Computed values

| formula | space group | case | measured | method | remark | result |
|---|---|---|---|---|---|---|
| terbium dodecaboride | Fm-3m | - | - | r2SCAN | - | mean density of states in a window of roughly ±0.4 eV centred on EF 0.272 states/eV per atom; largest on-site spin moment 6.045 μ_B |
| TiScGe | P4/nmm | - | - | revTPSS | - | mean density of states in a window of roughly ±0.4 eV centred on EF 0.871 states/eV per atom |
| PtBa2Si | Amm2 | Al dopant on a Si site (Al(Si)), 1 in 8 | - | HSE06 | - | mean density of states in a window of roughly ±0.4 eV centred on EF 0.472 states/eV per atom |
| TiPdSi | P-62m | - | - | LAK | - | mean density of states in a window of roughly ±0.4 eV centred on EF 0.550 states/eV per atom |
| CoPtSi | F-43m | neutral Co vacancy, 24-atom cell | - | r2SCAN | - | mean density of states in a window of roughly ±0.4 eV centred on EF 0.533 states/eV per atom |
| Pt5S5Se3Te2 | P3m1 | neutral Te vacancy (V(Te)) (site 2 of 2), 45-atom cell | - | r2SCAN+D3(BJ)-ATM | - | mean density of states in a window of roughly ±0.4 eV centred on EF 0.246 states/eV per atom |
| Cu2Sb-type manganese aluminum germanide | P4/nmm | - | ordered moment 1.4 μB (powder, for Mn, neutron diffraction) | rSCAN | - | mean density of states in a window of roughly ±0.4 eV centred on EF 0.351 states/eV per atom; spin polarization near the Fermi level 30.37 %; largest on-site spin moment 2.589 μ_B |
| In4Pd3Pt | R3 | Co dopant on a Pd site (Co(Pd)), 1 in 12 | - | r2SCAN+rVV10 | doubtful | mean density of states in a window of roughly ±0.4 eV centred on EF 0.250 states/eV per atom |
| FeNi6Ga | P4/mmm | - | - | r2SCAN+rVV10 | - | mean density of states in a window of roughly ±0.4 eV centred on EF 0.546 states/eV per atom; spin polarization near the Fermi level -45.53 %; largest on-site spin moment 3.205 μ_B |
| CrInCuS4 | Imma | - | - | HSE06 | - | mean density of states in a window of roughly ±0.4 eV centred on EF 0.197 states/eV per atom; spin polarization near the Fermi level 49.79 %; largest on-site spin moment 2.952 μ_B |
| InMg5 | C2/m | Zn dopant on a Mg site (Zn(Mg)) (site 3 of 3), 1 in 45 | - | optB88-vdW | doubtful | mean density of states in a window of roughly ±0.4 eV centred on EF 0.360 states/eV per atom |
| V2W2S7Se | P1 | Sb dopant on a vanadium site (Sb(V)) (site 1 of 2), 1 in 4 | - | SOGGA11 | - | mean density of states in a window of roughly ±0.4 eV centred on EF 0.347 states/eV per atom; spin polarization near the Fermi level -2.94 %; M_tot per cell 0.953 μ_B; largest on-site spin moment 0.374 μ_B |
| GaNi3La2Ge4 | P-4m2 | neutral Ga-on-La antisite (Ga(La)), 30-atom cell | - | r2SCAN+rVV10 | - | mean density of states in a window of roughly ±0.4 eV centred on EF 0.419 states/eV per atom |
| Ti6CO2 | Pnnm | neutral interstitial C (C(i)), 36-atom cell | - | PBEsol | doubtful: a label or description may not fit the structure that was computed | mean density of states in a window of roughly ±0.4 eV centred on EF 0.685 states/eV per atom |
| PuNTe | P4/nmm | - | - | rVV10 | - | mean density of states in a window of roughly ±0.4 eV centred on EF 1.368 states/eV per atom; spin polarization near the Fermi level 63.64 %; largest on-site spin moment 3.558 μ_B |
| Sc6IrAg5 | Cmmm | - | - | r2SCAN | - | mean density of states in a window of roughly ±0.4 eV centred on EF 0.727 states/eV per atom |
| In3GeO6 | Cmc21 | Sn dopant on an In site (Sn(In)) (5-fold site), 1 in 12 | - | r2SCAN | - | mean density of states in a window of roughly ±0.4 eV centred on EF 0.085 states/eV per atom |
| Al9YCa2 | R-3m | - | - | LDA | doubtful | mean density of states in a window of roughly ±0.4 eV centred on EF 0.406 states/eV per atom |
| Cu3Au | Pmmm | - | - | r2SCAN+SOC | - | mean density of states in a window of roughly ±0.4 eV centred on EF 0.285 states/eV per atom |
| Mo4PrLaSi4C2 | I4/mmm | - | - | PBEsol | - | mean density of states in a window of roughly ±0.4 eV centred on EF 0.525 states/eV per atom; LaMo2Si2C–PrMo2Si2C mixing energy (P4/mmm endmembers as reference) 0.036 meV atom⁻¹ |
| CaZn11 | I41/amd | - | - | AM05 | - | mean density of states in a window of roughly ±0.4 eV centred on EF 0.197 states/eV per atom |
| Ir11TaNb4 | P4/mmm | middle pair | - | r2SCAN | - | mean density of states in a window of roughly ±0.4 eV centred on EF 0.489 states/eV per atom; energy change ΔE on forming the pair from isolated defects -0.292 eV |
| Ge6Si3C | Cm | Sn dopant on a Ge site (Sn(Ge)) (site 3 of 6), 1 in 18 | - | r2SCAN | - | mean density of states in a window of roughly ±0.4 eV centred on EF 0.058 states/eV per atom |
| CoRhSrO6 | P312 | - | - | SCAN | - | mean density of states in a window of roughly ±0.4 eV centred on EF 0.378 states/eV per atom; spin polarization near the Fermi level -76.92 %; largest on-site spin moment 1.114 μ_B |